| compound | space group | system | functional | remark | result | experimental value |
|---|---|---|---|---|---|---|
| Pt4SO3 | I-42m | - | r²SCAN | - | longitudinal speed of sound in a polycrystal 4.370 km/s; transverse speed of sound in a polycrystal 1.785 km/s; elastic Debye temperature 248.3 K | - |
| TiTa2CN2 | P-3m1 | - | WC | - | volume 10.3 Å³/atom | - |
| In3AlP3As | Amm2 | -2.4% (010) biaxial strain | r²SCAN | without LO-TO splitting | highest zone-center phonon frequency 407 cm-1 | - |
| Pt2NiRu5 | I4/mmm | - | PET-OMat-S (machine-learned potential) | without LO-TO splitting | highest zone-center phonon frequency 208 cm-1 | - |
| AlN | R3m | - | GGA-PBEsol | - | shear modulus (Hill average) 119.6 GPa; Young's modulus (Hill average) 299.5 GPa; energy relative to the wurtzite structure 13.52 meV/atom; Poisson's ratio (Hill average) 0.253; Vickers hardness (empirical estimate) 18.05 GPa | AlN (P63mc): shear modulus = 130.8 GPa, Young's modulus = 310 GPa (ceramic, 99.8% pure), Poisson's ratio = 0.25 (ceramic, 298 K); AlN (wurtzite, P63mc): Vickers hardness = 1230 kgf/mm², or 12.06 GPa |
| Cd5HgSe4Te2 | P3m1 | - | SevenNet-0 (machine-learned potential) | without LO-TO splitting | highest zone-center phonon frequency 172 cm-1 | - |
| Ga5N2As3 | Imm2 | - | PET-MAD-S 1.6 (machine-learned potential) | - | volume 17.5 Å³/atom | - |
| CV2 | P-3m1 | - | HSEsol | - | volume 10.3 Å³/atom | CV2 (Pbcn): volume = 10.99 Å³/atom (diffraction) |
| CdGePAs | R3m | - | PET-OMAD-S (machine-learned potential) | - | bulk modulus 59 GPa | - |
| In4GaAs3Sb2 | R3m | +1.5% biaxial strain in the (11-20) plane, other dimensions held | r²SCAN | - | mean distance to the nearest neighbour 2.680 Å; shortest distance from In to its first shell of neighbours 2.661 Å; longest distance from In to its first shell of neighbours 2.867 Å | - |
| Ti4O5 | I4/m | - | GGA-PBEsol | without LO-TO splitting | highest zone-center phonon frequency 616 cm-1 | - |
| HgO2 | Pa-3 | P = 15 GPa | MACE-MPA-0 (machine-learned potential) | without LO-TO splitting | highest zone-center phonon frequency 754 cm-1 | - |
| CaLa2Hg3 | P4/mmm | - | GGA-PBEsol | - | bulk modulus 50 GPa | - |
| ZrZnAg | I4mm | - | r²SCAN | - | formation energy -0.12 eV/atom | - |
| La6N2Se3S | C2 | - | HSE | - | calculated band gap 0.00 eV | - |
| La2InGa | P4/mmm | - | PET-MAD-S 1.6 (machine-learned potential) | - | elastic constant C11 45.07 GPa; elastic constant C12 56.70 GPa; elastic constant C13 45.14 GPa; elastic constant C33 41.92 GPa; elastic constant C44 24.21 GPa | - |
| RbZnI3 | Cmc21 | - | mTASK | - | mean electron effective mass 0.73 m_e | - |
| GaBiS2 | P2/c | - | HSE | - | calculated band gap 0.00 eV | - |
| Ba4Si3GeO12 | P1 | - | rigid-ion Morse (force field) | - | transverse speed of sound in a polycrystal 2.117 km/s; elastic Debye temperature 274.3 K | - |
| Ta3TiRh2 | P4mm | - | PET-OMat-S (machine-learned potential) | without LO-TO splitting | highest zone-center phonon frequency 252 cm-1 | - |
| Na2HgBr4 | Cmmm | - | AM05 | - | mean electronic relative permittivity 3.554; long-wavelength refractive index (mean over directions) 1.885 | - |
| FeNi5 | Cmmm | - | GGA-PBEsol | - | volume 10.5 Å³/atom | - |
| Ta | Im-3m | -1.2% uniaxial strain along [111] | AM05+SOC | - | calculated band gap 0.00 eV | unstrained Ta (Im-3m): band gap = 0 eV (a metal, no gap) |
| CuAgHgSiSeTe3 | P1 | - | HSE | - | formation energy -0.26 eV/atom | - |